Simulation summary

monoclinic TaAlO<sub>4</sub>(110) slab (#12), film 7.2 angstroms in thickness
functional: DFT (LDA)
calculated bandgap: 3.83 eV

Sn3ZnO4 (I4mm), Sb substituting for Sn (site 1 of 2), 8.33% Sb
functional: PBE+D3(BJ)
remark: doubtful
c: 9.184 Å
per-atom volume change ΔV/V<sub>0</sub>: -1.665 %

triclinic ordered Sb<sub>2</sub>S<sub>1.5</sub>Te<sub>1.5</sub> (#1)
functional: HSE06+D3(BJ)
calculated bandgap: 0.64 eV

rhombohedral ordered In<sub>0.5</sub>GaAl<sub>0.5</sub>O<sub>3</sub> (#146), neutral aluminum antisite on the indium site (Al<sub>In</sub>), cell size N<sub>atoms</sub> = 40
functional: DFT-PBEsol
mean outward NN displacement Δr around the defect: -0.167 Å
maximum host-atom displacement Δr<sub>max</sub>: 0.219 Å

hexagonal HgS (#186), arsenic-for-sulfur substitution (As<sub>S</sub>) (site 1 of 2), +0.75% biaxial strain in the (0001) plane, 1/16 doping
functional: MS2
remark: doubtful: it includes the strain energy of another functional's geometry
substitution energy E<sub>sub</sub>: 1.13 eV

rhombohedral CdPbSSe(11-20) slab (#160), film 6.2 angstroms in thickness
functional: HSE06@PBE
calculated direct band gap: 2.808 eV

TaNbC2 (R-3m), neutral C vacancy, 28-atom cell, from the pure elements
functional: DFT-PBEsol
formation enthalpy: 0.33 eV

IrTe2 (C2/m), (110) surface, 9.3 Å film
functional: DFT-PBE
γ<sub>surf</sub>: 0.92 J/m²

orthorhombic PdTiSi<sub>2</sub> (#31)
functional: DFT-PBEsol
lattice parameter along the a axis: 3.907 Å
unit cell dimension b: 5.732 Å
c: 5.042 Å
crystal density: 6.191 g/cm³
average nearest-neighbor distance: 2.529 Å
shortest interatomic distance d<sub>min</sub>: 2.509 Å

monoclinic SnCuAg<sub>2</sub> (#11)
functional: PET-MAD-S 1.6 (machine-learned potential)
bulk modulus B<sub>0</sub>: 88 GPa

orthorhombic ordered PbZr<sub>0.5</sub>Ti<sub>0.5</sub>O<sub>3</sub>(010) slab (#38), film 8.0 angstroms in thickness
functional: DFT (LDA)
remark: doubtful: it includes the strain energy of another functional's geometry
γ<sub>surf</sub>: 1.07 J/m²

cubic ordered Ba<sub>0.5</sub>Sr<sub>0.5</sub>Zr<sub>0.5</sub>Ti<sub>0.5</sub>O<sub>3</sub> (#216)
functional: DFT (r2SCAN)
volume per atom: 13.4 A^3/atom

trigonal ordered In<sub>0.5</sub>Ga<sub>0.5</sub>N(11-20) slab (#156), film 6.7 angstroms in thickness
functional: HSE06@PBE
calculated direct band gap: 1.833 eV
observed: In0.5Ga0.5N (alloy, wurtzite, P63mc): band gap 1.75 eV (film, 295 K, optical absorption)

Al2Ga3P5 (I-4m2), (100) surface, 7.8 Å film
functional: DFT-PBEsol
ionization potential (IP): 5.52 eV

cubic NiNbSi (#216)
functional: WC
DOS near E<sub>F</sub> (about ±0.2 eV): 0.962 states/eV per atom
avg. Fermi velocity v<sub>F</sub>: 3.048 10⁵ m/s

orthorhombic ordered Al<sub>0.5</sub>Ga<sub>0.5</sub>Sb (#21)
functional: DFT (LDA)
calculated bandgap: 0.00 eV